DFT results

As measured, unstrained TiCu2Al (Fm-3m) has a volume of 13.66 Å³/atom (diffraction). Calculations on Heusler TiCu2Al (under biaxial strain of +1.6% in the (001) plane) with LDA yield a mean atomic volume of 13.0 Å3/atom. With r2SCAN, we obtain for C4 Ca3 Mn1 (C2/m) a mean atomic volume of 15.8 Å3/atom. With rVV10, we obtain for Hf3 Te2 (I4/mmm) a mean atomic volume of 25.6 Å3/atom. Calculations on Rh2 Sn1 Y1 (I4/mmm) with r2SCAN-L yield a mean atomic volume of 18.3 Å3/atom. With MACE-MPA-0 (machine-learned potential), we obtain for MoWIrNi (Fmmm) a mean atomic volume of 14.1 Å3/atom. Calculations on Au1 In1 Te2 (P1) (under biaxial strain of +1.6% in the (001) plane) with MS0 yield a mean atomic volume of 32.9 Å3/atom. With r2SCAN+rVV10, we obtain for Mo2 Nb1 Ru9 (P-3m1) a mean atomic volume of 14.1 Å3/atom. With rev-vdW-DF2, we obtain for delafossite PtCoO2 a mean atomic volume of 10.4 Å3/atom.